Simulation summary

Compound; Space group; System; Theory; Remark; Result; expt.
WNi2Si3; Pmc21; biaxially strained by +0.75% in the (100) plane; PET-OMAD-S (machine-learned potential); -; "elastic strain energy 0.870 meV/atom; half-trace of the in-plane stress tensor (compression negative) 1.399 GPa"; -
C12H12Cl4AgN2; P-1; -; r2SCAN+D3(BJ); doubtful: a missing or small moment may come from starting with too little spin, or none; near-Fermi-level density of states (DOS, window half-width ≈ 0.4 eV) 0.082 states/eV per atom; -
Zr2Co2Cu; Immm; -; DFT-PBEsol; -; near-Fermi-level density of states (DOS, window half-width ≈ 0.2 eV) 0.913 states/eV per atom; -
ordered Hf0.25Ti0.75Si0.5Ge0.5; Pm; -; PET-MAD-S 1.6 (machine-learned potential); -; compression modulus 130 GPa; -
NbMn8Co3; P3m1; -; HSE12s; doubtful: the cell isn't fully relaxed; "near-Fermi-level density of states (DOS, window half-width ≈ 0.4 eV) 0.435 states/eV per atom; spin polarization ratio near the Fermi energy -16.18 %; max. atomic spin moment ms 4.364 μB"; -
In2B2N3Sb; Imm2; -; MS2; -; near-Fermi-level density of states (DOS, window half-width ≈ 0.2 eV) 0.163 states/eV per atom; -
LaNiGeN; P4/nmm; -; DFT-PBEsol; -; volume 15.7 Å³ per atom; -
strontium orthovanadate (Sr3V2O8); R-3m; uniaxial strain ε = -1.5% along [1-100]; DFT-HSE06; -; calculated E_gap 5.23 eV; unstrained Sr3V2O8 (R-3m): band gap 3.45 eV (powder, 295 K, UV-visible diffuse reflectance)
Hf2TiIrO8; C2/m; -; DFT-r2SCAN; -; volume 11.6 Å³ per atom; -
neptunium mononitride (NpN); P63mc; -; DFT (LDA); -; "relative energy (rocksalt phase = 0) 456.3 meV/atom; Voigt-Reuss-Hill Poisson ratio ν_VRH 0.443; longitudinal acoustic velocity (polycrystalline average) 3.768 km/s; shear sound speed (polycrystalline) 1.206 km/s; Debye characteristic temperature from elastic data 158.5 K"; -
HRhS2; Pmn21; -; PET-MAD-S 1.6+D3(BJ) (machine-learned potential); -; compression modulus 43 GPa; -
Fe7Ni; Fm-3m; -; HSE12s; not the ground state; volume 12.9 Å³ per atom; -
RbLiH2Br2Cl2; C2; +2.4% uniaxial strain along [010]; DFT (LDA); -; calculated smallest direct gap 4.355 eV; -
Ge3Se4; C2/m; -; DFT-r2SCAN; -; volume 23.0 Å³ per atom; -
C16H10ZnN4O2; P-1; -2.4% uniaxial strain along [100]; r2SCAN+D3(BJ); doubtful: the cell isn't fully relaxed; electron band mass 6.43 m_0; -
ordered Cu2Te0.5Se2.5; I4/m; -; BEEF-vdW; -; formation energy per atom 0.02 eV per atom; -